Experimentally, HgTe0.4Se0.6 (alloy, zincblende, F-43m) has a thermal conductivity of 0.74 W/(m K) (polycrystal, 293 K, lattice part). Within DFT (PBEsol), Hg5Se3Te2 in R3m (remark: doubtful: two programs disagree under PBEsol; metallic, and in good metals electrons carry most of the heat; the lattice part leaves out scattering by electrons, so may be too high) is found to have an average κL at 300 K of 0.820 W m⁻¹ K⁻¹, a κph(300 K) perpendicular to the c axis of 0.854 W m⁻¹ K⁻¹, a κL,c(300 K) of 0.752 W m⁻¹ K⁻¹ and a direction-averaged lattice contribution to the thermal conductivity at 300 K with every element isotopically pure of 0.821 W m⁻¹ K⁻¹.
Within HSE06 hybrid DFT, InHCl in I4/mmm (under 6 GPa pressure) (remark: doubtful: two programs disagree under PBEsol) is found to have a volume per atom of 19.1 Å^3/atom.
Within r2SCAN meta-GGA, Pt2PdSn in Pmmm (constrained to the Pt2PdAl lattice) is found to have an electronic density of states near the Fermi level (within about 0.4 eV) of 0.265 states/eV per atom.
Cd5SSe4 in I-4m2 was studied in r²SCAN+D3(BJ)-ATM, where its formation enthalpy equals -0.76 eV per atom.
Within DFT (PBEsol), Li2CdI4 in I-42m is found to have a Debye temperature derived from elastic moduli of 105.2 K.
Within HSE06 hybrid DFT, Zn2GeTe4 in I-42m (uniaxially strained by -0.75% along [100]) is found to have a computed E_gap of 1.34 eV.
Rb2HgSe in Fm-3m was studied in vdW-DF2, where its Hill shear modulus equals 9.13 GPa, its Hill-averaged Young's modulus equals 23.66 GPa, its second-order elastic constant C11 equals 29.33 GPa, its second-order elastic constant C12 equals 14.36 GPa and its second-order elastic constant C44 equals 10.42 GPa.
Within MACE-MPA-0 (machine-learned potential), LiPd2Au9 in P-3m1 (remark: without LO-TO splitting) is found to have a maximum zone-center phonon frequency (no LO-TO splitting) of 260 1/cm.
C15 TaCr2 (uniaxially strained by -2% along [111]) was studied in LAK, where its computed E_gap equals 0.00 eV.
Hg2Be3S2Te3 in Imm2 was studied in HISS, where its computed E_gap equals 1.18 eV.
Within r2SCAN meta-GGA, CdMg3S2Te2 in Pm (ε_biax = +0.75% in the (001) plane) is found to have a volume per atom of 28.7 Å^3/atom.
Within DFT (PBEsol), NaAgGa2Te4 in I-4 (ε_biax = -1.5% in the (001) plane) is found to have a volume per atom of 31.5 Å^3/atom.
Within DFT (PBEsol), Y4AsTe3 in Cmmm is found to have a bulk modulus of 69 GPa.
Mg4CuAg in P4/mmm was studied in DFT (PBEsol), where its volume per atom equals 18.2 Å^3/atom.
Within HSE06 hybrid DFT, LaTi2Si4 in I4/mmm (constrained to the LaTi2Ga4 lattice) is found to have a computed E_gap of 0.00 eV.
Zn2SbTe in P-6m2 was studied in LDA (VWN), where its electronic density of states near the Fermi level (within about 0.2 eV) equals 0.401 states/eV per atom.
Within PBEsol+DMFT, Rh2AuGe in P4/mmm is found to have a highest long-lived on-site d-electron moment in the paramagnetic (PM) phase of 0.080 μB, a largest instantaneous d-electron local moment of 1.199 μB and a QP mass enhancement of 1.151.
FeIr3 in P2/m was studied in DFT (PBEsol), where its formation enthalpy equals -0.04 eV per atom.
Within DFT (PBEsol), Rb2Au2HfS4 in C222 (constrained to the Rb2Ag2HfS4 lattice) is found to have a computed lowest direct band-gap energy E_dir of 1.199 eV.
Within HSE06 hybrid DFT, Ca2Ge2TeSe3 in Pm is found to have a computed E_gap of 1.88 eV.
As measured, GaTe0.5Se0.5 (alloy, monoclinic, C2/m) has a band gap of 1.8 eV (nanostructure, photoluminescence). Ga2TeSe in P-6m2 was studied in HSE06+D3, where its computed E_gap equals 1.00 eV.
Within DFT-LDA, HfPtNiZn in F-43m is found to have a formation enthalpy of -0.67 eV per atom.
Ru3InSi2 in P4/mmm was studied in HSE06 hybrid DFT, where its electronic density of states near the Fermi level (within about 0.2 eV) equals 0.221 states/eV per atom.
Ge3SiO8 in R-3 was studied in PET-OMat-S (machine-learned potential), where its average κL at 300 K equals 11.88 W m⁻¹ K⁻¹, its κph(300 K) perpendicular to the c axis equals 12.22 W m⁻¹ K⁻¹, its κL,c(300 K) equals 11.21 W m⁻¹ K⁻¹ and its direction-averaged lattice contribution to the thermal conductivity at 300 K with every element isotopically pure equals 12.20 W m⁻¹ K⁻¹.
Within MS1, SrPbBr2Cl2 in P-4m2 (remark: doubtful) is found to have a hole conductivity effective mass (directional harmonic mean) of 1.176 m₀.
Ti2V3Cr in R-3m was studied in DFT (PBEsol) (remark: without LO-TO splitting), where its maximum zone-center phonon frequency (no LO-TO splitting) equals 359 1/cm.
TaAu3 in P4/mmm was studied in r2SCAN meta-GGA, where its calculated density equals 18.37 g/cm3, its mean NN distance equals 2.876 Å, its length of lattice vector a equals 2.933 Å, its length of lattice vector c equals 8.113 Å and its average nearest-neighbor distance at the 12-coordinate Ta site equals 2.882 Å.
Tl3BiSe3 in R3m was studied in r2SCAN meta-GGA (remark: doubtful), where its average κL at 300 K equals 0.251 W m⁻¹ K⁻¹, its κph(300 K) perpendicular to the c axis equals 0.272 W m⁻¹ K⁻¹, its κL,c(300 K) equals 0.210 W m⁻¹ K⁻¹ and its direction-averaged lattice contribution to the thermal conductivity at 300 K with every element isotopically pure equals 0.252 W m⁻¹ K⁻¹.
Within PBEsol+D3(BJ), Cs2O8IBr in I-4m2 is found to have a volume per atom of 20.0 Å^3/atom.
TiVMo2O6 in R3 (+1.2% biaxial strain in the (0001) plane) was studied in r2SCAN meta-GGA (remark: doubtful), where its electronic density of states near the Fermi level (within about 0.2 eV) equals 0.180 states/eV per atom, its spin polarization near EF equals -89.58 %, its maximum local spin moment equals 1.744 μB, its ΔE vs. the undeformed cell equals 1.497 meV per atom and its average in-plane normal stress (+ tensile, − compressive) equals 2.121 GPa.
K3Ta2NbO9 in Cmmm was studied in SevenNet-l3i5 (machine-learned potential), where its lowest zone-centre optic mode frequency (negative when imaginary) equals -160.1 1/cm.
Within AM05, Zr2Cu2Si2AsP in P4mm is found to have a volume per atom of 15.2 Å^3/atom.